With OFR2, we obtain for CrP$_{4}$ (chromium phosphide) in C2/c an atomic volume of 14.8 Å^3/atom.
Calculations on Re$_{2}$P (rhenium phosphide) in Pnma with LDA yield an enthalpy of formation of -0.37 eV per atom.
Calculations on Ca$_{12}$Al$_{14}$O$_{33}$ (calcium aluminum oxide) in I$\bar{4}$ with r2SCAN+rVV10 (remark: the highest of several in any direction) yield a wavenumber of the LO mode at the zone centre of 940 cm^-1.
Calculations on Be$_{2}$C (beryllium carbide) in Fm$\bar{3}$m with r²SCAN yield an isotropic shear modulus of 239 GPa, an orientation-averaged Young's modulus of 515 GPa, a polycrystalline Poisson's ratio ν of 0.0787, an elastic modulus C$_{11}$ of 599 GPa, an elastic modulus C$_{12}$ of 6.2 GPa and an elastic modulus C$_{13}$ of 6.2 GPa. In experiments on it, the Young's modulus is 343 GPa (cubic, 293 K) and the Poisson's ratio is 0.1 (ceramic, 298 K, hot pressed, 92% dense, 90-96% pure).
With r2SCAN+rVV10 with independent particles and HSE06's gap, where absorption reaches 1 per μm, we obtain for Tl$_{2}$Hg$_{3}$Te$_{4}$ (thallium mercury telluride) in C2/c (structure from r2SCAN with the rVV10 vdW correction) a calculated E$_{g}$^opt of 1.61 eV. As measured, it has an optical gap of 0.9 eV (at an unstated temperature).
With LDA, we obtain for chalcopyrite ZnGeAs2 in I-42d an incompressibility of 74 GPa.
With HSEsol, we obtain for B1 KF an incompressibility of 35 GPa. In the lab, it shows a bulk modulus of 31.13 GPa (rock salt, 298 K, adiabatic, from single-crystal constants, ultrasonic pulse).
With vdW-DF-cx, we obtain for α-NiS a μ$_{spin}$(Ni) of 0.00 μB. In the lab, it shows an ordered moment of 1.5 μB (B8, for Ni, 0 K).
Calculations on β-K2SO4-type Tl$_{2}$SeO$_{4}$ with revTPSS (remark: it relaxed far from the starting structure) yield an atomic volume of 19.1 Å^3/atom. In experiments on Tl2SeO4 (Pnma), the volume is 18.84 Å³/atom (291 K, diffraction).
With LDA, we obtain for Heusler Co$_{2}$TiSn a μ$_{spin}$(Co) of 0.85 μB and a μ$_{spin}$(Ti) of 0.01 μB. When it is measured, the ordered moment is 1.03 μB (for Co, Moment per Co).
Calculations on Ba$_{6}$BiB$_{3}$S$_{12}$ in P2$_{1}$/c with r²SCAN yield an atomization energy per atom of 4.76 eV per atom.
Calculations on wakefieldite (CeVO$_{4}$) with BLYP yield a calculated electronic band gap of 0.00 eV. Experiment gives it a band gap of 1.8 eV (powder, diffuse reflectance).
With r²SCAN, we obtain for trirutile-type MgTa$_{2}$O$_{6}$ (structure from r2SCAN with the rVV10 vdW correction) (remark: of the electrons alone, at long wavelengths) a refractive index n of 2.16 and a birefringence δ of 0.0984. Experimentally, it has a refractive index of 2.07 (in the basal plane, direct focusing in a polarizing microscope).
With r2SCAN0, we obtain for C15 YFe2 in Fd-3m a lattice parameter a of 7.558 Å. As measured, YFe2 (Fd-3m) has a = 7.372 Å.
Calculations on Be$_{4}$B (beryllium boride) in P4/nmm with r²SCAN yield an incompressibility of 141 GPa. In experiments on it, the bulk modulus is 132 GPa (ceramic, contains BeO and BeB2 impurities and some porosity).
With revTPSS, we obtain for BeI2 in I41/acd (remark: it relaxed far from the starting structure) an atomic volume of 38.7 Å^3/atom. In the lab, it shows a volume of 33.01 Å³/atom (diffraction).
Calculations on rocksalt GdN with vdW-DF2 yield an enthalpy of formation of -1.68 eV per atom. When it is measured, the formation enthalpy is -331 kJ/mol (rock salt).
Calculations on wolframite InTaO$_{4}$ in P2/c with HSE yield a calculated electronic band gap of 5.34 eV.
Calculations on PtAs$_{2}$ (platinum arsenide) in Pa$\bar{3}$ with revTPSS yield a lattice parameter a of 5.987 Å. Experimentally, it has a = 5.95 Å (C2 (pyrite type), diffraction).
With r2SCAN0, we obtain for Tl$_{2}$BiP$_{2}$S$_{7}$ in C2/c (structure from r2SCAN with the rVV10 vdW correction) a calculated E$_{g}$ (direct) of 3.73 eV.
Calculations on gamma TiAl with revPBE+D3 yield an isotropic shear modulus of 80.5 GPa, an orientation-averaged Young's modulus of 200 GPa, a polycrystalline Poisson's ratio ν of 0.241, an elastic modulus C$_{11}$ of 230 GPa, an elastic modulus C$_{12}$ of 59.4 GPa and an elastic modulus C$_{13}$ of 97.4 GPa. Experiment gives TiAl (γ, P4/mmm) a shear modulus of 75.7 GPa (298 K), a Young's modulus of 185 GPa (298 K) and a Poisson's ratio of 0.238.
Calculations on orthorhombic La$_{4}$Ni$_{3}$O$_{10}$ in Cmce with optB86b-vdW yield an enthalpy of formation of -2.57 eV per atom.
With r²SCAN, we obtain for honeycomb Li$_{2}$IrO$_{3}$ an enthalpy of formation of -1.55 eV per atom.
Calculations on CeRhAs in Pnma with revTPSS yield a total magnetic moment per atom of 0.00 μB per atom.